Simulation summary

1. ZrTiS4 (space group #10), biaxially strained by +1.5% in the (100) plane: HSE06+D3 unit-cell parameter a 5.874 Å, unit-cell parameter b 3.583 Å, lattice parameter c 6.207 Å, ρ 3.398 g/cm3, avg. NN distance rNN 2.458 Å, shortest Ti nearest-neighbour distance 2.435 Å
2. Fe3Si2 (space group #166): DFT-PBEsol unit-cell parameter a 4.834 Å, lattice parameter c 17.92 Å, ρ 6.145 g/cm3, avg. NN distance rNN 2.370 Å, shortest Si nearest-neighbour distance 2.357 Å, largest Si–ligand distance in the first coordination shell 2.446 Å
3. Ga3Al2SbN3As3 (space group #157): DFT-r2SCAN unit-cell parameter a 6.115 Å, lattice parameter c 6.453 Å, ρ 5.179 g/cm3, avg. NN distance rNN 2.102 Å
4. RbLiSe (space group P4/nmm): DFT-PBEsol unit-cell parameter a 4.562 Å, lattice parameter c 7.436 Å, ρ 3.678 g/cm3, avg. NN distance rNN 2.899 Å, shortest Rb nearest-neighbour distance 3.398 Å, largest Rb–ligand distance in the first coordination shell 4.019 Å
5. Bi3SbV4O16 (space group P2), -1.6% biaxial strain in the (100) plane: DFT-r2SCAN unit-cell parameter a 5.078 Å, unit-cell parameter b 11.81 Å, lattice parameter c 5.213 Å, ρ 6.418 g/cm3, avg. NN distance rNN 1.819 Å, shortest V nearest-neighbour distance 1.671 Å
6. Cd4S3Se (space group Pm): DFT-HSE06 unit-cell parameter a 6.857 Å, unit-cell parameter b 4.214 Å, lattice parameter c 7.306 Å, ρ 4.914 g/cm3, avg. NN distance rNN 2.562 Å, conventional unit-cell parameter β 90.03 °
7. Ru2AgCu3 (space group #38): DFT-r2SCAN unit-cell parameter a 4.459 Å, unit-cell parameter b 2.505 Å, lattice parameter c 14.38 Å, ρ 10.35 g/cm3, avg. NN distance rNN 2.505 Å, shortest Cu nearest-neighbour distance 2.505 Å
8. Au4Ag4Sn (space group #139): DFT-r2SCAN unit-cell parameter a 8.935 Å, lattice parameter c 4.060 Å, ρ 13.71 g/cm3, avg. NN distance rNN 2.889 Å
9. CrTi2HfN4 (space group #160), 8 GPa: DFT-PBEsol unit-cell parameter a 3.018 Å, lattice parameter c 28.46 Å, ρ 8.481 g/cm3, avg. NN distance rNN 2.091 Å, shortest Ti nearest-neighbour distance 2.094 Å, largest Ti–ligand distance in the first coordination shell 2.117 Å
10. Fe2CoPt2Ni3 (space group #47), 8 GPa: DFT-r2SCAN unit-cell parameter a 3.598 Å, unit-cell parameter b 3.659 Å, lattice parameter c 7.218 Å, ρ 12.88 g/cm3, avg. NN distance rNN 2.545 Å, shortest Co nearest-neighbour distance 2.542 Å
11. Al3Ga3S6TeSe2 (space group #8), biaxially strained by +1% in the (001) plane: DFT-HSE06 unit-cell parameter a 13.05 Å, unit-cell parameter b 11.26 Å, lattice parameter c 5.425 Å, ρ 3.526 g/cm3, avg. NN distance rNN 2.325 Å, shortest Te nearest-neighbour distance 2.517 Å
12. ThCr2Si2-type BaPd2As2 (space group I4/mmm), at 1.5 GPa: DFT-PBEsol unit-cell parameter a 4.423 Å, lattice parameter c 10.33 Å, ρ 8.216 g/cm3, avg. NN distance rNN 2.713 Å, shortest Ba nearest-neighbour distance 3.399 Å, largest Ba–ligand distance in the first coordination shell 3.836 Å [observed: BaPd2As2 (ThCr2Si2-type tetragonal, I4/mmm) at ambient pressure: a = 4.489, c = 10.322 Å (single crystal, 300 K, powder X-ray diffraction)]